{"formula": "Ag2MgSiTe4", "sg": "I-4", "xc": "DFT (PBEsol)", "me* [m₀]": 0.10}
{"formula": "Ta3W6Mo2", "sg": "C2/m", "xc": "PET-OMat-S (machine-learned potential)", "bulk modulus K [GPa]": 258}
{"formula": "AgCuFe2Li6", "sg": "Cm", "case": "with the lattice vectors of Fe2Pd6CuAg", "xc": "DFT (LDA)", "magnetic moment per atom [μB per atom]": 0.48}
{"formula": "AlAuTi2", "sg": "I4/mmm", "xc": "LAK", "enthalpy of formation [eV/atom]": -0.39}
{"formula": "Au8Ni", "sg": "I4/mmm", "case": "+2% uniaxial strain parallel to [100]", "xc": "DFT (PBEsol)", "calculated band gap [eV]": 0.00}
{"formula": "Li2SrPH", "sg": "Cmcm", "xc": "DFT (r2SCAN)", "me* [m₀]": 0.84}
{"formula": "C10H4O2S4", "sg": "P-1", "expt.": "volume 12.97 Å³/atom (173 K, diffraction)", "xc": "r2SCAN+D3(BJ)", "mean atomic volume [A^3/atom]": 12.7}
{"formula": "BiGaO8V2", "sg": "P-1", "xc": "DFT (LDA)", "remark": "doubtful: it includes the strain energy of another functional's geometry", "enthalpy of formation [eV/atom]": -2.31}
{"formula": "CdPb4S5", "sg": "I4", "xc": "DFT (r2SCAN)", "enthalpy of formation [eV/atom]": -0.67}
{"formula": "Pt2Cu7", "sg": "Immm", "xc": "optPBE-vdW", "calculated band gap [eV]": 0.00}
{"formula": "Li3O4Sb", "sg": "I4/mmm", "xc": "DFT (PBEsol)", "lowest zone-center optical phonon frequency (negative if imaginary) [cm^-1]": -127.2, "mean high-frequency relative permittivity": 4.092, "zero-frequency electronic refractive index (directional average)": 2.023, "birefringence Δn (ne − no)": -0.037}
{"formula": "HgS6Se2Zn7", "sg": "P3m1", "xc": "SOGGA11-X", "photon energy at which the absorption coefficient reaches 10 μm⁻¹ [eV]": 5.173, "reflectance at 589 nm [%]": 14.16, "optical constant n at 589 nm": 2.206, "absorption index k at 589 nm": 0.000, "optical constant n at 193 nm": 2.879, "absorption index k at 193 nm": 0.479}
{"formula": "MoNb", "sg": "Cmmm", "xc": "DFT (r2SCAN)", "length of lattice vector a [Å]": 3.218, "lattice constant b [Å]": 4.604, "unit-cell parameter c [Å]": 4.500, "ρ_calc [g/cm3]": 9.408, "nearest-neighbor distance averaged over all atoms [Å]": 2.766}
{"formula": "ZnPb3Se2Te2", "sg": "Cmmm", "xc": "DFT (r2SCAN)", "mean atomic volume [A^3/atom]": 29.6}
{"formula": "Br2Li5N", "sg": "Immm", "case": "under biaxial strain of +3% in the (001) plane, other dimensions fixed", "xc": "DFT (PBEsol)", "energy difference ΔE with respect to the unstrained lattice [meV/atom]": 6.388, "average in-plane normal stress (+ tensile, − compressive) [GPa]": 2.099}
{"formula": "Cd2Hg2SeTe3", "sg": "P3m1", "xc": "DFT (PBEsol)", "enthalpy of formation [eV/atom]": -0.27}